First-principles data

ordered NaPbCl<sub>1.5</sub>I<sub>1.5</sub> (space group P-4m2, tetragonal) (at 0.5 GPa) was studied in PBE0@PBE, where its calculated direct band gap equals 3.591 eV.
Experiment gives unstrained SiO2 (P42/mnm) an optical gap of 8.75 eV (single crystal, 290 K, optical absorption threshold). beta-quartz silicon dioxide (uniaxial strain ∥ [0001]: +0.5%) was studied in PBE+D3(BJ), where its calculated direct band gap equals 5.915 eV.
Within PBEsol, ordered Sn<sub>0.5</sub>Ge<sub>0.5</sub>S<sub>2</sub> (space group I-4, tetragonal) is found to have a calculated direct band gap of 1.968 eV.
LiICl<sub>2</sub> (space group R-3m, rhombohedral) (at 4.5 GPa) was studied in GW (G0W0 from LDA), where its calculated direct band gap equals 3.559 eV.
Within r2SCAN, HfPtSe4 (space group C2/m) is found to have a calculated direct band gap of 0.670 eV.
A sheet of ordered ZrS<sub>1.25</sub>Se<sub>0.75</sub> was studied in MS2, where its calculated direct band gap equals 1.012 eV.
As measured, CdSe (F-43m) has a band gap of 1.7 eV (sphalerite, 300 K, direct). zinc-blende CdSe (space group F-43m) was studied in HSE06@PBE, where its calculated direct band gap equals 1.380 eV.
tetragonal lead titanium oxide (space group P4mm, tetragonal) (ε<sub>biax</sub> = +2% in the (110) plane) was studied in r2SCAN0 (remark: doubtful: the step to a band edge, which was taken from another method's bands, may not hold here), where its calculated direct band gap equals 4.826 eV.
Within PW91, a sheet of ordered SnS<sub>1.25</sub>Se<sub>0.75</sub> (uniaxially strained in-plane by -1%, normal to a shortest lattice vector) is found to have a calculated direct band gap of 0.982 eV.
Measurements on unstrained CdTe (F-43m) find a band gap of 1.44 eV (298 K). zinc-blende CdTe (space group F-43m) (+1.6% uniaxial strain along [001]) was studied in HSE06, where its calculated direct band gap equals 1.422 eV.
Within PBE0@PBE, W2S3Se (space group Cm) (at 2 GPa) is found to have a calculated direct band gap of 2.632 eV.
In the lab, unstrained NaCl (Fm-3m) shows a band gap of 8.8 eV (single crystal, approximate, from Wannier-Mott exciton series limit). Within HSE06@PBE, rock-salt NaCl (space group Fm-3m) (+3% uniaxial strain along [111], other dimensions held) is found to have a calculated direct band gap of 6.326 eV.
NaInSe<sub>2</sub> (space group R-3m, rhombohedral) (uniaxial strain ∥ [1-100]: -1.2%) was studied in LDA, where its calculated direct band gap equals 1.038 eV.
Experiment gives unstrained InGaO3 (β-Ga2O3 type, C2/m) a band gap of 3.3 eV (approximate). InGaO<sub>3</sub> (space group R-3, rhombohedral) (ε<sub>biax</sub> = +1.6% in the (0001) plane) was studied in GW (G0W0 from PBE), where its calculated direct band gap equals 2.995 eV.
Within PBE, ordered Ta<sub>0.5</sub>Nb<sub>0.5</sub>VO<sub>5</sub> (space group Pm, monoclinic) (uniaxial strain ∥ [010]: +1%) is found to have a calculated direct band gap of 1.757 eV.
A sheet of ZrS<sub>2</sub> (zirconium(IV) sulfide) (using the SnS<sub>2</sub> cell parameters) was studied in HSE06@PBE, where its calculated direct band gap equals 2.902 eV.